{"formula": "ZnWO₄", "sg": "P2/c", "xc": "HSE06+D3", "characteristic Debye temperature Θ [K]": 411}
{"formula": "tetragonal zircon BiVO₄", "xc": "LAK", "cell volume per atom [Å3/atom]": 15, "measured": "volume 14.63 Å³/atom (diffraction)"}
{"formula": "B2 ScPd", "xc": "rev-vdW-DF2", "cell volume per atom [Å3/atom]": 18, "measured": "volume 17.69 Å³/atom (diffraction)"}
{"formula": "half-Heusler GdPdBi", "xc": "vdW-DF-cx", "single-crystal elastic constant C33 [GPa]": 138, "single-crystal elastic constant C44 [GPa]": 38.5, "single-crystal elastic constant C66 [GPa]": 38.5}
{"formula": "Cs2CdGe3S8", "sg": "P212121", "xc": "r2SCAN0", "cell length a [Å]": 7.480, "b lattice parameter [Å]": 13.051, "lattice parameter c [Å]": 17.136, "measured": "a = 7.419, b = 12.51, c = 17.084 Å (293 K, diffraction, on the paper's own axes)"}
{"formula": "CuNb3O8", "sg": "P21/c", "case": "on the r2SCAN structure", "xc": "CAM-B3LYP", "calculated bandgap [eV]": 4.6, "measured": "band gap 1.27 eV (powder, optical absorption edge)"}
{"formula": "EuCdGeS4", "sg": "Ama2", "xc": "B3LYP", "cell length a [Å]": 10.601, "b lattice parameter [Å]": 10.506, "lattice parameter c [Å]": 6.566}
{"formula": "La3Si2", "sg": "P4/mbm", "xc": "optB88-vdW", "cell volume per atom [Å3/atom]": 28}
{"formula": "brannerite-type MgV₂O₆", "xc": "SCAN", "cell length a [Å]": 9.272, "b lattice parameter [Å]": 3.442, "lattice parameter c [Å]": 6.717, "lattice parameter β [deg]": 112.28, "measured": "a = 9.279, b = 3.502, c = 6.731 Å (powder, X-ray diffraction, on the paper's own axes)"}
{"formula": "Tm2S3", "sg": "Ia-3", "case": "on the r2SCAN structure", "xc": "CAM-B3LYP", "remark": "4f levels left out", "calculated minimum direct energy gap [eV]": 6.01}
{"formula": "CdIn₂S₄", "sg": "Fd3̄m", "xc": "SCAN", "cell volume per atom [Å3/atom]": 23, "measured": "volume 22.48 Å³/atom (diffraction)"}
{"formula": "antifluorite K₂Se", "case": "on the r2SCAN+rVV10 structure", "xc": "r2SCANh", "calculated bandgap [eV]": 3.1}